At the r²SCAN level, MgAl2Ge3 (P2/m) shows a ρ of 4.61 g/cm³, an energy relative to competing phases of 295 meV/atom, a cohesive energy (E_coh) of 3.24 eV per atom and a N(EF) of 0.37 per eV per atom.

At the HSE06 level, lead fluoroiodide (Pnma) shows a computed band gap of 3.6 eV.

At the r²SCAN+rVV10 level, YCuOSe (P4/nmm) shows a ρ of 6.37 g/cm³, an energy relative to competing phases of 8 meV/atom and a cohesive energy (E_coh) of 5.72 eV per atom.

At the r²SCAN level, rhombohedral K2Sn2O3 shows a min. optical phonon freq. of -47 cm-1.

According to r²SCAN+rVV10, K2MgGeCl6 (Fm-3m) has a ρ of 2.47 g/cm³, an energy relative to competing phases of 70 meV/atom and a cohesive energy (E_coh) of 3.41 eV per atom.

According to HSE06, RbSb(BF4)F3 (P213) has a computed min. direct gap of 7.54 eV.

According to r²SCAN, CuTlInGa3 (P4/nmm) has an ω_log (r2SCAN) of 5.9 meV, a defect-free London length λL with the r2SCAN functional of 40 nm, a ξ_clean (r²SCAN) of 251 nm, a relative width of the superconducting gap distribution on the Fermi surface (r2SCAN functional) of 46 % and a λ⟨ω²⟩ (r2SCAN) of 91 meV².

According to r²SCAN+rVV10, Hf2SnN MAX phase has a ρ of 12.36 g/cm³, an energy relative to competing phases of 66 meV/atom, a cohesive energy (E_coh) of 6.57 eV per atom and a N(EF) of 0.36 per eV per atom.

At the G0W0 from r²SCAN level, Ba2MgMoO6 (Fm-3m) (gap: G0W0, wavelength: 589, thickness: 500) shows a computed G0W0 band gap used for the scissor correction of the spectrum of 3.80 eV. Measurements on it find a band gap of 2.7 eV (powder, diffuse reflectance).

At the PBEsol level, BaGaO(BO3) (P3) shows a lowest principal piezoelectric d coefficient (E ∥ polar axis) of -11.2 pC/N, a highest piezoelectric coupling k² for thickness-shear vibration of 33.2 %, a largest transverse piezoelectric stress coefficient e31,f of a film clamped in plane of 1.53 C/m² and a maximum energy harvesting figure of merit e31,f²/ε of 14.2 GPa.

According to r²SCAN, Nb2BAs (P63/mmc) has a formation energy per atom of -0.8 eV per atom.

According to rev-vdW-DF2, GeMoAsTe2 (P-3m1) has a V/N of 25 Å³ per atom.